Computed values

Within SevenNet-0 (machine-learned potential), FeB-type TiSi (space group Pnma) (at 20 GPa) is found to have an atomic volume of 13 Å³/atom.
B5NP2As2 (space group R3m) was studied in GGA-PBEsol, where its heat of formation equals -0.1 eV atom⁻¹.
Within PET-OMat-S (machine-learned potential), hexagonal close-packed La is found to have an atomic volume of 38 Å³/atom. In experiments on La (Fm-3m), the volume is 37.13 Å³/atom (diffraction).
SiGe5 (space group I-4m2) (at 3 GPa) was studied in GFN1-xTB (tight binding), where its atomic volume equals 23 Å³/atom.
Within PW91, PtCu (space group P-6m2) is found to have a heat of formation of -0.1 eV atom⁻¹.
GaCoSm3S7 (space group P6_3) was studied in GGA-PBE, where its heat of formation equals -1.8 eV atom⁻¹.
Within rev-vdW-DF2, Sc2Ge3Te6 (space group R3m) (biaxial ε_∥ = +2%, (0001) plane) is found to have a lattice constant a of 4.169 Å, a c-axis lattice parameter of 63.60 Å, a ρ_calc of 5.585 g/cm³, a mean distance to the closest neighbouring atom of 2.857 Å, a min. Ge–1NN distance of 2.804 Å and a longest Ge bond length in the first coordination shell of 2.824 Å.
Ni3Pt4Co (space group P4mm) was studied in DFT-LDA (remark: doubtful: it includes the strain energy of another functional's geometry), where its heat of formation equals 0.0 eV atom⁻¹.
Within RPBE, GeSi5N8 (space group I-4) is found to have a computed bandgap energy of 3.8 eV.
2H-SiC (space group P6_3mc) was studied in SCAN, where its atomic volume equals 10 Å³/atom. In experiments on it, the volume is 10.34 Å³/atom (diffraction).
Within r²SCAN, PbTa3C2Ge2 (space group Cmm2) is found to have a heat of formation of 0.4 eV atom⁻¹.
GaInSeTe (space group Fmmm) was studied in MACE-MPA-0 (machine-learned potential), where its atomic volume equals 30 Å³/atom.
Within rev-vdW-DF2, AlB3N2As2 (space group Pmm2) (at 2 gigapascals) is found to have a longest B bond length in the first coordination shell of 1.720 Å and a ΔV/V of -4.258 %.
double perovskite Ba2MgTeO6 was studied in r²SCAN, where its m_e* equals 0.37 m₀.
Within rev-vdW-DF2, InGa2P3 (space group I-4m2) (-1.2% uniaxial strain along [100]) is found to have a m_e* of 0.07 m₀.
Fe (space group I4/mmm) (uniaxially strained by -1.6% along [100]) was studied in GGA-PBE, where its atomic volume equals 11 Å³/atom. Measurements on unstrained Fe (Im-3m) find a volume of 11.78 Å³/atom (298 K, diffraction).
alpha-GeSe (under biaxial strain of -2.4% in the (100) plane, other dimensions fixed) was studied in GW (G0W0 from PBE), where its computed bandgap energy equals 0.3 eV. Experimentally, unstrained GeSe (Pnma) has a band gap of 1.13 eV (single crystal, room-temperature absorption).
Within SevenNet-l3i5 (machine-learned potential), Fe3Pt2 (space group P4/mmm) is found to have an elastic constant C44 of 37.31 GPa, a Hill-averaged Poisson ratio of 0.285, a longitudinal wave speed c_L in a polycrystal of 3.031 km/s, a speed of sound (shear waves, polycrystal) of 1.661 km/s and a Θ_D (elastic) of 231.5 K.
Sn5O6 (space group P2_1/c) (uniaxially strained by -1% along [001]) was studied in PBE+D3(BJ), where its total energy per atom referenced to zero strain equals 0.381 meV atom⁻¹ and its tension-positive uniaxial stress equals -0.663 GPa.
Within r²SCAN, SnPdTe2S2 (space group P2/m) is found to have an avg. NN distance at the Sn site (6 neighbors) of 2.819 Å.
ZnGeN2 (space group R-3m) was studied in DFT-LDA, where its hole effective mass m_h* harmonically averaged over directions equals 0.618 m₀, its Voigt–Reuss–Hill shear modulus equals 106.3 GPa, its aggregate Young's modulus Y (VRH) equals 275.5 GPa, its elastic constant C11 equals 466.8 GPa and its elastic constant C12 equals 129.8 GPa.
Within GGA-PBE, Cd2SiO4 (space group I4/mmm) (in the unit cell of Ca2SiO4) is found to have a lowest zone-centre optic mode frequency (negative when imaginary) of 91.08 1/cm and a mean clamped-ion dielectric constant of 4.997.
Co2PAs (space group Pmc2_1) was studied in GGA-PBEsol, where its electronic DOS in a window of about ±0.2 eV centered on the Fermi energy equals 0.556 states/eV per atom.
Within DFT-LDA, fluorite-type NbH2 is found to have an atomic volume of 8 Å³/atom. In experiments on NbH2 (Fm-3m), the volume is 7.92 Å³/atom (diffraction).
Within GGA-PBE, zinc-blende CdS (space group F-43m) is found to have a computed bandgap energy of 1.0 eV. Experimentally, it has a band gap of 2.4 eV (sphalerite).
Within GGA-PBEsol, Sn3PbBa2O9 (space group P4/mmm) (uniaxially strained by +1% along [100]) (remark: doubtful) is found to have a hole effective mass m_h* harmonically averaged over directions of 1.192 m₀.
Within GLLB-SC, MoSSe (space group P-6m2) (biaxial ε_∥ = +3%, (0001) plane) (remark: doubtful: the gap is so narrow that the bands may be inverted) is found to have a m_e* of 0.54 m₀.
Within MACE-MPA-0 (machine-learned potential), V2O2Se (space group I4/mmm) is found to have an elastic constant C44 of 58.39 GPa, a Hill-averaged Poisson ratio of 0.291, a longitudinal wave speed c_L in a polycrystal of 6.716 km/s, a speed of sound (shear waves, polycrystal) of 3.646 km/s and a Θ_D (elastic) of 511.7 K.
Within GGA-PBEsol, Ta6GeSi (space group Pm-3) (biaxial ε_∥ = -1%, (110) plane) is found to have a computed bandgap energy of 0.0 eV.
LiHNb2O6 (space group R3) was studied in GGA-PBEsol, where its m_e* equals 1.67 m₀.
Within GGA-PBEsol, FeNa4O3 (space group Cc) is found to have a m_e* of 0.45 m₀.
Within r²SCAN+D3(BJ), RhRu11 (space group Amm2) (biaxial ε_∥ = -1.2%, (010) plane) is found to have an electronic DOS in a window of about ±0.4 eV centered on the Fermi energy of 0.771 states/eV per atom, a total energy per atom referenced to zero strain of 8.868 meV atom⁻¹ and an average in-plane normal stress (+ tensile, − compressive) of -9.118 GPa.